CdSrAsI (R-3m, rhombohedral) ((0001) biaxial strain, ε = -1%) was studied in rVV10, where its calculated band gap equals 0.61 eV.
Within TPSS, Pb5S2Te3 (C2/m) (remark: doubtful: it includes the strain energy of another functional's geometry) is found to have a formation energy of -0.45 eV/atom.
Within PET-MAD-S 1.6 (machine-learned potential), silver zinc iodide (P-42m, tetragonal) is found to have a shear modulus (Hill average) of 6.33 GPa, a Young's modulus (Hill average) of 16.94 GPa, an elastic constant C11 of 23.16 GPa, an elastic constant C12 of 11.48 GPa, an elastic constant C13 of 16.23 GPa and an elastic constant C33 of 23.38 GPa.
Within MS0, K2I3Cl (P-1) (remark: doubtful: it includes the strain energy of another functional's geometry) is found to have a formation energy of -1.25 eV/atom.
Al4Mn4Si3Ge (I4mm, tetragonal) was studied in PBEsol, where its net magnetic moment equals 0.53 μB/atom.
Within MACE-MPA-0 (machine-learned potential), CdHgSTe (R3m, rhombohedral) is found to have an elastic constant C44 of 11.55 GPa, a Poisson's ratio (Hill average) of 0.346, a longitudinal speed of sound in a polycrystal of 3.032 km/s, a transverse speed of sound in a polycrystal of 1.471 km/s and an elastic Debye temperature of 155.4 K.
In the lab, YVO4 (I41/amd) shows a volume of 13.28 Å³/atom (diffraction). Within PBEsol, YVO4 (I41/amd) is found to have a volume of 13.1 Å³/atom.
Mg3Zr2 (R-3m) (+3% biaxial strain in the (0001) plane, other dimensions held) was studied in PBEsol, where its density of states within about 0.2 eV of the Fermi level equals 0.716 states/eV per atom, its energy relative to the unstrained cell equals 15.14 meV/atom and its mean in-plane stress, positive in tension equals 3.528 GPa.
Experimentally, unstrained GaInO3 (β-Ga2O3 type, C2/m) has a band gap of 3.3 eV (approximate). Within RS-DDH, GaInO3 (Cmc2_1, orthorhombic) (uniaxial strain ε = -0.75% along [100]) is found to have a calculated smallest direct gap of 4.194 eV.
Zr3Cu4Ga2 (P-62m) was studied in HISS, where its volume equals 16.1 Å³/atom.
Cd5SSeTe3 (R3m, rhombohedral) (using the Hg5SSeTe3 cell parameters) was studied in PBEsol (remark: without LO-TO splitting), where its highest zone-center phonon frequency equals 261 cm-1.
BaPt3Ag2 (P6/mmm) was studied in SCAN (remark: doubtful: it includes the strain energy of another functional's geometry), where its formation energy equals -0.46 eV/atom.
Within rev-vdW-DF2, tetrabromosilane (I-42m, tetragonal) (remark: without LO-TO splitting) is found to have a highest zone-center phonon frequency of 450 cm-1.
AlZnCuAu (F-43m, cubic) was studied in PBEsol (remark: without LO-TO splitting), where its highest zone-center phonon frequency equals 241 cm-1.
Within r2SCAN, Na2LiAc3Sb3H3 (R32) is found to have a mean electron effective mass of 0.28 m_e.
Within PBEsol, Zn3MgSTeSe2 (Pmm2, orthorhombic) is found to have a bulk modulus of 58 GPa.
Bi3K3Te2SSe3 (Cm, monoclinic) was studied in HSE06, where its formation energy equals -0.77 eV/atom.
Within r²SCAN+D3(BJ)+SOC, GaIn4P2Sb3 (R3m, rhombohedral) (remark: doubtful: it includes the strain energy of another functional's geometry) is found to have a formation energy of -0.22 eV/atom.
TlRb2NO4 (Imm2, orthorhombic) was studied in r2SCAN, where its formation energy equals -0.85 eV/atom.
Within N12, La2Zn2AlGa (Cm) is found to have a calculated band gap of 0.00 eV.
Within HSE06, Mo2TaSi2C5 (P3m1, trigonal) is found to have a formation energy of 0.19 eV/atom.
Within r2SCAN, BeZn4Se3Te2 (Imm2) is found to have a longest distance from Zn to its first shell of neighbours of 2.605 Å.
AuLaO3 (Ama2, orthorhombic) was studied in revPBE0, where its bulk modulus equals 110 GPa.
Within PBEsol, Lu3LaS4TeSe (P1, triclinic) is found to have a formation energy of -1.89 eV/atom.
Within PET-OMat-S (machine-learned potential), Al2In3P4Sb (Imm2, orthorhombic) is found to have a formation energy of -0.29 eV/atom.
Cu8PtNi (P4/m, tetragonal) was studied in r2SCAN, where its lattice constant a equals 5.690 Å, its lattice constant c equals 3.635 Å, its density equals 10.75 g/cm³, its mean distance to the nearest neighbour equals 2.502 Å, its shortest distance from Pt to its first shell of neighbours equals 2.592 Å and its longest distance from Pt to its first shell of neighbours equals 2.594 Å.
Within SevenNet-0 (machine-learned potential), cubic cesium lead trichloride (Pm-3m, cubic) (remark: without LO-TO splitting) is found to have a highest zone-center phonon frequency of 105 cm-1.
Within r2SCAN, Au4PdCa (F-43m, cubic) is found to have a density of states within about 0.2 eV of the Fermi level of 0.205 states/eV per atom.
Within SevenNet-0 (machine-learned potential), Sn4CuNi (P4/mmm, tetragonal) (shear strain of +3.6% between the [110] and [001] directions) (remark: without LO-TO splitting) is found to have a highest zone-center phonon frequency of 137 cm-1.
Within PBEsol, RhRu (I4_1/amd, tetragonal) is found to have a formation energy of 0.05 eV/atom.
Within optB88-vdW, Mn2CoIn (F-43m) (remark: not the ground state) is found to have a density of states within about 0.2 eV of the Fermi level of 0.774 states/eV per atom, a mean Fermi velocity of 2.915 10⁵ m/s, a spin polarisation near the Fermi level of -34.33 % and a largest spin moment on one atom of 3.353 μB.
Within PET-OMat-S (machine-learned potential), Ti3Zr3Ge2P (P-62m, hexagonal) is found to have a shear modulus (Hill average) of 83.48 GPa, a Young's modulus (Hill average) of 207.2 GPa, an elastic constant C11 of 237.5 GPa, an elastic constant C12 of 73.09 GPa, an elastic constant C13 of 93.72 GPa and an elastic constant C33 of 203.5 GPa.